First-principles data

HfSiC2 [P3m1]; GGA-PBEsol; low-frequency dielectric constant 17.9
ZrNb2C3 [P-3m1]; GGA-PBE; volume per atom 11.9 A^3/atom
ZrNbC2 [P-3m1]; MACE-MPA-0 (machine-learned potential); formation energy from the elements -0.26 eV/atom
TiRhCoAl [P4mm]; GGA-PBE; density of states within about 0.2 eV of the Fermi energy 0.656 states/eV per atom; average Fermi velocity 2.606 10⁵ m/s
2H-ZnSe; GGA-PBEsol; density ρ 5.369 g/cc; mean nearest-neighbour (NN) spacing 2.437 angstrom; lattice parameter along the a axis 3.974 angstrom; unit-cell edge length c 6.530 angstrom; Se-site bond length averaged over the 4 nearest neighbours 2.439 angstrom; vs expt.: density 5.26 g/cm³ (wurtzite, 300 K), a = 4.01, c = 6.54 Å (wurtzite)
PdRuGe [F-43m]; GGA-PBE; density of states within about 0.2 eV of the Fermi energy 0.810 states/eV per atom; average Fermi velocity 4.513 10⁵ m/s
BaHgO2 [R-3m], -0.5% biaxial strain in the (0001) plane; r²SCAN; volume per atom 23.8 A^3/atom; vs expt.: unstrained BaHgO2 (P6322): volume 20.59 Å³/atom (diffraction)
NiCu2Al3 [P4/mmm]; GGA-PBEsol; lattice parameter along the a axis 2.956 angstrom; unit-cell edge length c 8.558 angstrom; density ρ 5.922 g/cc; mean nearest-neighbour (NN) spacing 2.517 angstrom
alpha-NiS [P63/mmc], -0.8% uniaxial strain along [1-100]; r²SCAN; volume per atom 13.2 A^3/atom; vs expt.: unstrained NiS (P63/mmc): volume 13.71 Å³/atom (300 K, diffraction)
alpha-Sn [Fd-3m], -1% biaxial strain in the (001) plane; r²SCAN; density of states within about 0.2 eV of the Fermi energy 0.028 states/eV per atom; E_strain 1.556 meV per atom; ⟨σ∥⟩ (tension positive) -0.464 GPa
YTaO4 [I41/amd]; GGA-PBEsol; elastic tensor component C13 85.19 GPa; elastic tensor component C33 264.4 GPa; elastic tensor component C44 29.33 GPa; polycrystalline Poisson's ratio ν (Hill average) 0.359; vL (polycrystal) 5.508 km/s; speed of sound (shear waves, polycrystal) 2.581 km/s
GaAlN2 [P4/mmm], -3% uniaxial strain along [001], other dimensions held; optB88-vdW; E_strain 10.32 meV per atom; uniaxial normal stress (compression negative) -12.73 GPa
NbMoN2 [P63/mmc]; PET-OMat-S (machine-learned potential); volume per atom 10.6 A^3/atom
Li3In2 [R-3m], +1.5% shear strain between [1-100] and [0001]; LDA; density of states within about 0.2 eV of the Fermi energy 0.210 states/eV per atom
B2 YMg [Pm-3m]; GGA-PBE; volume per atom 27.4 A^3/atom; vs expt.: volume 27.20 Å³/atom (diffraction)
ScGaN2 [R-3m]; PET-OMat-S (machine-learned potential); volume per atom 10.7 A^3/atom
HfSTe [F-43m]; GGA-PBEsol; arithmetic mean of the Voigt and Reuss shear moduli 19.46 GPa; Young's modulus (Voigt–Reuss–Hill average) 50.22 GPa; elastic tensor component C11 62.46 GPa; elastic tensor component C12 28.69 GPa; elastic tensor component C44 21.40 GPa; polycrystalline Poisson's ratio ν (Hill average) 0.290
AlB2N2P [P3m1]; r²SCAN (remark: doubtful); hole effective mass mh* harmonically averaged over directions 0.367 mₑ
Au [Fm-3m], +2% biaxial strain in the (001) plane, other dimensions held; GGA-PBEsol; ρ(300 K) 3.1 μΩ cm; vs expt.: unstrained Au (Fm-3m): resistivity 2.35 μΩ cm (bulk)
CsCl-type MgPd [Pm-3m], +2% biaxial strain in the (001) plane, other dimensions held; PET-OMAD-S (machine-learned potential); E_strain 7.035 meV per atom; ⟨σ∥⟩ (tension positive) 3.470 GPa
TiMoCu2 [P-6m2]; SevenNet-0 (machine-learned potential); elastic tensor component C11 131.7 GPa; elastic tensor component C12 184.1 GPa; elastic tensor component C13 102.9 GPa; elastic tensor component C33 186.4 GPa; elastic tensor component C44 29.69 GPa
B2AsN [P-4m2]; LDA; arithmetic mean of the Voigt and Reuss shear moduli 183.6 GPa; Young's modulus (Voigt–Reuss–Hill average) 429.4 GPa; frequency of the highest optical mode at Γ in the computed cell 953.3 cm⁻¹; excess enthalpy over a mechanical mixture of F-43m BN and F-43m BAs 722.8 meV per atom; polycrystalline Poisson's ratio ν (Hill average) 0.170; vL (polycrystal) 9.653 km/s
half-Heusler YNiBi [F-43m]; TASK; theoretical band gap Eg 0.43 eV
fluorite-type LuH2 [Fm-3m], +0.75% biaxial strain in the (001) plane; PET-MAD-S 1.6 (machine-learned potential); min. optical phonon freq. at Γ (imag. as negative) 1056 cm⁻¹